Calculated properties

compound, space group, system, theory, remark, result, experiment
rock-salt YbP, -, -, B3LYP, -, formation energy per atom -1.27 eV/atom, -
portlandite (Ca(OH)2), -, -, PBE+D3, -, bulk modulus 39 GPa, "bulk modulus = 32.4 GPa (trigonal portlandite (brucite group), single crystal, Brillouin spectroscopy)"
La3CuGeSe7, "P6_3, no. 173", geometry optimized at the r²SCAN+rVV10 level, r²SCAN0, -, calculated smallest valence-to-conduction band separation at the same k-point 3.08 eV, "band gap = 2.0 eV (hexagonal, approximate value)"
Re2O7, "P2_12_12_1, no. 19", -, revTPSS, it relaxed far from the starting structure, a-axis length 5.556 Å; b-axis length 13.077 Å; c-axis lattice parameter 17.575 Å, "a = 5.448, b = 12.508, c = 15.196 Å (diffraction, on the paper's own axes)"
alpha-Mg3Sb2, -, -, "PET-OMATPES (a learned potential that was trained on r²SCAN), at its own relaxed structure and not DFT's", -, atomic volume 26.2 Å³/atom, volume = 26.18 Å³/atom (diffraction)
Ba3NiTa2O9, "P-3m1, no. 164", at the r2SCAN+U geometry, HSE, "on the structure from r²SCAN+U, of the electrons alone, at long wavelengths", index of refraction (n) 2.08; refractive index anisotropy (Δn) 0.0148, -
antifluorite Be2C, -, -, GGA-PBE, -, atomic volume 6.8 Å³/atom, volume = 6.77 Å³/atom (diffraction)
rock-salt YbS, Fm-3m, -, LAK, -, atomic volume 22.3 Å³/atom, volume = 22.87 Å³/atom (diffraction)
diamond-cubic Ge, Fd-3m, on the r2SCAN structure, DD-RSH-CAM with spin-orbit coupling, -, calculated smallest valence-to-conduction band separation at the same k-point 0.71 eV, -
sodium beta-alumina (NaAl11O17), -, -, PBE+D3, -, a-axis length 5.620 Å; c-axis lattice parameter 22.636 Å, "a = 5.59, c = 22.5 Å (D5_6)"
cubic perovskite TlMnCl3, "Pm-3m, no. 221", -, GGA-PBE, -, bulk modulus 34 GPa, -
Nowotny chimney-ladder Mn15Si26, -, -, r²SCANh, in its own antiferromagnetic order, magnetic moment 0.00 μB/atom, -
vacancy-ordered double perovskite Cs2TeBr6, -, -, B3LYP, -, calculated smallest valence-to-conduction band separation at the same k-point 3.40 eV, -
AlVTe2O8, "P2_1/c, no. 14", -, BLYP, -, atomic volume 15.0 Å³/atom, "volume = 13.05 Å³/atom (298 K, diffraction)"
Sm2Ti2O5S2, "I4/mmm, no. 139", -, r²SCAN, -, a-axis length 3.816 Å; c-axis lattice parameter 23.136 Å, "a = 3.819, c = 22.964 Å (diffraction)"
EuWO4, "I4_1/a, no. 88", -, HSE06+D3, D3 may have made this false, formation energy per atom -2.66 eV/atom, -